Calculated properties

At the DFT-PBE level, Fe4Pt in R-3m shows a volume per atom of 12.8 Å³ per atom.
According to PBE0, CsTl2InF6 in R3 has a heat of formation of -2.41 eV/atom.
According to DFT-HSE06, Li5CdSnSb in R3m has a theoretical minimum vertical gap between the valence and conduction bands of 1.22 eV.
According to DFT-r2SCAN, monoclinic WO2 in P21/c has a shear modulus of 141.5 GPa and a Young's modulus of elasticity of 367 GPa.
According to DFT-r2SCAN, EuO in Fm-3m has a crystallographic density Dx of 8.67 g/cc, a cohesive energy of 5.54 eV/atom and an electronic DOS g(EF) of 0.47 per eV per atom. In experiments on it, the density is 8.21 g/cm³.
At the DFT-r2SCAN level, CsAlH2 in Cmcm shows a volume per atom of 23.9 Å³ per atom.
According to r²SCAN+rVV10, La2Bi2Th3O12 in I4/mmm (spin polarization neglected) has a volume per atom of 15.8 Å³ per atom.
According to r²SCAN+U, BaFeO2 in Cmcm has a crystallographic density Dx of 5.42 g/cc.
At the the learned potential PET-MAD, at its own relaxed structure and not DFT's level, BeNb2O4 in Pmc21 shows a relaxed volume (MLIP only) of 10.58 Å³ per atom, a formation energy (MLIP relaxation, no DFT) of -2.568 eV/atom and a MLIP hull distance at the MLIP-optimized geometry of 112 meV per atom.
At the r²SCAN+rVV10 level, Si3O4(OH)4 in C2 shows a heat of formation of -2.22 eV/atom.
At the DFT-HSE06 level, VO in C2/m shows a volume per atom of 9.8 Å³ per atom. In experiments on VO (Fm-3m), the volume is 8.74 Å³/atom (diffraction).
According to HSEsol, NaAgSnSe2 in P4/nmm has a net magnetic moment μ of 0.00 μB per atom.
According to PBEsol+DMFT at 600 K, paramagnetic, Rb2NiPdF6 in P4/mmm (double counting: following, kelvin: 600) has a DMFT gap in the paramagnetic phase of 4.0 eV, a largest long-lived local moment of the paramagnet along a single axis from dynamical mean-field theory of 1.9 μB and a largest equal-time local moment ⟨m_z²⟩^(1/2) from dynamical mean-field theory (DMFT) of 1.95 μB.
At the DFT-PBE level, Rb2AuSn in I-42m shows a crystallographic density Dx of 4.13 g/cc, an energy relative to competing phases of 25 meV per atom and a cohesive energy of 2.20 eV/atom.
At the DFT-PBE level, CsZnSb in P4/nmm shows a volume per atom of 35.1 Å³ per atom.
According to DFT-r2SCAN, alpha-NaFeO2 (element: Fe) has a site-to-site spread in ⁵⁷Fe isomer shift (δ_max − δ_min) of 0.00 mm/s and a ⁵⁷Fe Mössbauer quadrupole splitting ΔEQ of 0.34 mm/s.
According to r²SCAN+rVV10, Cs3VSe4 in Pnma has a heat of formation of -1.33 eV/atom.
At the DFT-HSE06 level, α-MnS in Fm-3m shows a net magnetic moment μ of 0.00 μB per atom.
At the DFT-PBE level, pyrite-type SiO2 shows a crystallographic density Dx of 4.42 g/cc, an energy relative to competing phases of 575 meV per atom and a cohesive energy of 5.81 eV/atom. Experimentally, SiO2 (amorphous, fused quartz fiber) has a density of 2.2 g/cm³. Experimentally, SiO2 (phase not stated) has a cohesive energy of 424 kcal/mol.
According to DFT-PBE, Ba2CuWO6 in I4/m has a theoretical energy band gap of 0.00 eV.
At the DFT-r2SCAN level, Cs2Sn4Se9 in C2 shows a crystallographic density Dx of 4.65 g/cc, an energy relative to competing phases of 35 meV per atom and a cohesive energy of 3.15 eV/atom.
At the r²SCAN+rVV10 level, CsAuCl3 in P42/n shows a net magnetic moment μ of 0.00 μB per atom.
At the DFT-r2SCAN level, TaFeGe in P4/nmm shows a volume per atom of 14.7 Å³ per atom.
According to DFT-r2SCAN, Th3B2C3 in P2/m has a heat of formation of -0.54 eV/atom.
According to DFT-r2SCAN, Ba2AuInO4 in P4/mmm has a shear modulus of 22 GPa and a Young's modulus of elasticity of 61 GPa.
At the DFT-r2SCAN level, CuOsF6 in R-3 shows a volume per atom of 12.7 Å³ per atom.
At the PET-MAD level, ordered Ba2Ge0.5Si0.5O2 in Pmn21 (temperature: 1600) shows a mean linear thermal expansion coefficient from 300 to 1600 K by molecular dynamics with a universal interatomic potential of 28.1 10⁻⁶/K and a difference between the highest and lowest axial thermal expansion coefficients over 300–1600 K from molecular dynamics with a universal machine-learning potential of 62.8 10⁻⁶/K.
According to r²SCAN+U, FePd2O6 in P2 has a theoretical energy band gap of 0.00 eV.
According to r²SCAN+rVV10, KCaNi4As4 in P4/mmm has a crystallographic density Dx of 5.69 g/cc, an energy relative to competing phases of 19 meV per atom, a cohesive energy of 4.07 eV/atom and an electronic DOS g(EF) of 0.58 per eV per atom.
According to DFT-r2SCAN, Zr2Ni2In in P42/mnm has a net magnetic moment μ of 0.00 μB per atom.
According to DFT-r2SCAN, Ca2PtZn in Amm2 has a net magnetic moment μ of 0.00 μB per atom.
According to DFT-HSE06, NaLiGaSb in F-43m has a heat of formation of -0.30 eV/atom.